Simulation summary

Mn3 O6 W1 in P1̄ / PBE+U / length of lattice vector a: 6.296 Å / b lattice parameter: 6.304 Å / c-axis length: 6.312 Å
cubic barium titanate, (111) plane strained biaxially by -1% / PBE / length of lattice vector a: 4.013 Å / D_calc: 5.991 g/cc / average nearest-neighbour interatomic distance: 2.170 Å / smallest first-neighbour distance of barium: 2.823 Å / longest Ba–X distance (X = first-shell neighbor): 2.852 Å / out-of-plane strain normal to (111): 0.516 % [expt.: unstrained BaTiO3 (cubic perovskite, Pm-3m): a = 4 Å (approximate), density 6 g/cm³]
gamma-titanium aluminide / PBE / length of lattice vector a: 2.822 Å / c-axis length: 4.076 Å / D_calc: 3.829 g/cc / average nearest-neighbour interatomic distance: 2.822 Å [expt.: TiAl (tetragonal P4/mmm): a = 2.831, c = 4.067 Å (phase in multiphase Ta-doped Ti-Al alloy, XRD Rietveld refinement); TiAl (γ, L1_0, P4/mmm): density 3.837 g/cm³]
Al1 Ga1 P2 in Pm, ordered Pm structure with 44% unlike-atom pairs / PBEsol / length of lattice vector a: 6.677 Å / b lattice parameter: 3.860 Å / c-axis length: 9.445 Å / D_calc: 3.247 g/cc / average nearest-neighbour interatomic distance: 2.360 Å / lattice angle β of the conventional cell: 90.04 degrees
Al5 Ga1 N6 in P31m, (112̄0) plane strained biaxially by -2% / PBE / length of lattice vector a: 5.378 Å / c-axis length: 4.960 Å / D_calc: 3.797 g/cc / average nearest-neighbour interatomic distance: 1.889 Å / smallest first-neighbour distance of nitrogen: 1.876 Å / longest N–X distance (X = first-shell neighbor): 1.960 Å
Dy2 In1 Ni2 in P4/mbm / PBE / length of lattice vector a: 7.375 Å / c-axis length: 3.659 Å
chalcopyrite cadmium silicon arsenide in I4̄2d, (001) plane strained biaxially by +1.5% / PBE / length of lattice vector a: 6.069 Å / c-axis length: 10.89 Å / D_calc: 4.807 g/cc / average nearest-neighbour interatomic distance: 2.475 Å / smallest first-neighbour distance of arsenic: 2.402 Å / longest As–X distance (X = first-shell neighbor): 2.696 Å [expt.: unstrained CdSiAs2 (chalcopyrite, I-42d): a = 5.884, c = 10.882 Å (298 K), density 5.12 g/cm³ (from lattice constants)]
Hf3 N2 Zr1 in Amm2, (001) plane strained biaxially by -1% / PBE / length of lattice vector a: 3.238 Å / b lattice parameter: 7.488 Å / c-axis length: 7.668 Å / D_calc: 11.69 g/cc / average nearest-neighbour interatomic distance: 2.230 Å / smallest first-neighbour distance of hafnium: 2.214 Å
Mo2 Re1 S8 W1 in P6̄m2 / PBE+D3(BJ) / length of lattice vector a: 3.147 Å / c-axis length: 24.00 Å / D_calc: 6.602 g/cc / average nearest-neighbour interatomic distance: 2.400 Å
Ge3 N8 Si2 Sn1 in Pm, -1.5% [100] uniaxial strain / PBEsol / length of lattice vector a: 7.789 Å / b lattice parameter: 3.077 Å / c-axis length: 8.043 Å / D_calc: 4.935 g/cc / average nearest-neighbour interatomic distance: 1.797 Å / smallest first-neighbour distance of silicon: 1.705 Å
Ga1 Sb1 Se2 Te1 in Cm, (100) plane strained biaxially by +1% / PBE+D3(BJ) / length of lattice vector a: 18.50 Å / b lattice parameter: 3.982 Å / c-axis length: 6.974 Å / D_calc: 6.210 g/cc / average nearest-neighbour interatomic distance: 2.721 Å / smallest first-neighbour distance of antimony: 2.757 Å
Cd1 S1 Se1 Zn1 in P3m1, +2.4% [0001] uniaxial strain / PBEsol / length of lattice vector a: 3.980 Å / c-axis length: 6.877 Å / D_calc: 5.085 g/cc / average nearest-neighbour interatomic distance: 2.449 Å / smallest first-neighbour distance of sulfur: 2.405 Å / longest S–X distance (X = first-shell neighbor): 2.526 Å
Al1 As4 Ga3 in Cm, (010) plane strained biaxially by -1.5% / LDA / length of lattice vector a: 14.55 Å / b lattice parameter: 4.016 Å / c-axis length: 6.767 Å / D_calc: 5.081 g/cc / average nearest-neighbour interatomic distance: 2.415 Å / smallest first-neighbour distance of gallium: 2.415 Å
Hf1 N4 W1 Zr2 in P3m1, at 4.5 GPa / PBE / length of lattice vector a: 3.065 Å / c-axis length: 11.13 Å / D_calc: 11.02 g/cc / average nearest-neighbour interatomic distance: 2.204 Å / mean bond length between the Zr site and its 6 nearest neighbours: 2.283 Å
Bi2Se3 in Pnma / LDA / length of lattice vector a: 11.51 Å / b lattice parameter: 4.075 Å / c-axis length: 11.28 Å / D_calc: 8.224 g/cc / average nearest-neighbour interatomic distance: 2.785 Å / smallest first-neighbour distance of bismuth: 2.737 Å [expt.: a = 11.83, b = 4.09, c = 11.62 Å (diffraction, on the paper's own axes); Bi2Se3 (R-3m): density 7.51 g/cm³ (298 K)]
As1 Co2 Tm5 in Amm2 / PBE / length of lattice vector a: 6.295 Å / b lattice parameter: 13.97 Å / c-axis length: 8.040 Å
Al1 Ga1 Sb2 in P4̄m2 / PBE / length of lattice vector a: 4.404 Å / c-axis length: 6.215 Å / D_calc: 4.687 g/cc / average nearest-neighbour interatomic distance: 2.695 Å / smallest first-neighbour distance of gallium: 2.694 Å / longest Ga–X distance (X = first-shell neighbor): 2.694 Å
rhombohedral BiFeO3 in R3c, at 10 GPa / PBE / length of lattice vector a: 5.534 Å / c-axis length: 13.36 Å / D_calc: 8.800 g/cc / average nearest-neighbour interatomic distance: 2.020 Å / smallest first-neighbour distance of oxygen: 1.942 Å / longest O–X distance (X = first-shell neighbor): 2.396 Å [expt.: BiFeO3 (rhombohedral R3c) at ambient pressure: a = 5.58, c = 13.874 Å (powder, XRD Rietveld); BiFeO3 (perovskite, R3c) at ambient pressure: density 8.331 g/cm³ (from unit-cell volume)]
Ge11 Si1 in P3m1 / r2SCAN / length of lattice vector a: 3.998 Å / c-axis length: 19.58 Å / D_calc: 5.067 g/cc / average nearest-neighbour interatomic distance: 2.441 Å
B1 Ga1 P2 in P6̄m2 / rVV10 / length of lattice vector a: 3.636 Å / c-axis length: 7.398 Å / D_calc: 2.793 g/cc / average nearest-neighbour interatomic distance: 2.099 Å
CuPt-ordered Ga₂AsSb in R3m, (0001) plane strained biaxially by -0.75% / r2SCAN / length of lattice vector a: 4.147 Å / c-axis length: 20.55 Å / D_calc: 5.471 g/cc / average nearest-neighbour interatomic distance: 2.501 Å / smallest first-neighbour distance of gallium: 2.452 Å / longest Ga–X distance (X = first-shell neighbor): 2.654 Å
Al1 As1 In1 P1 in Pmm2 / PBE / length of lattice vector a: 4.107 Å / b lattice parameter: 4.137 Å / c-axis length: 5.846 Å / D_calc: 4.140 g/cc / average nearest-neighbour interatomic distance: 2.476 Å / smallest first-neighbour distance of indium: 2.577 Å
La2In in P63/mmc, +3% biaxial strain in the (0001) plane / r2SCAN / length of lattice vector a: 5.807 Å / c-axis length: 7.040 Å / D_calc: 6.343 g/cc / average nearest-neighbour interatomic distance: 3.408 Å / smallest first-neighbour distance of indium: 3.352 Å / longest In–X distance (X = first-shell neighbor): 3.786 Å [expt.: unstrained La2In (P63/mmc): a = 5.636, c = 7.065 Å (powder)]
In4P3As in Cm, +0.5% biaxial strain in the (010) plane / PBEsol / length of lattice vector a: 13.98 Å / b lattice parameter: 4.181 Å / c-axis length: 7.297 Å / D_calc: 4.960 g/cc / average nearest-neighbour interatomic distance: 2.561 Å / smallest first-neighbour distance of indium: 2.545 Å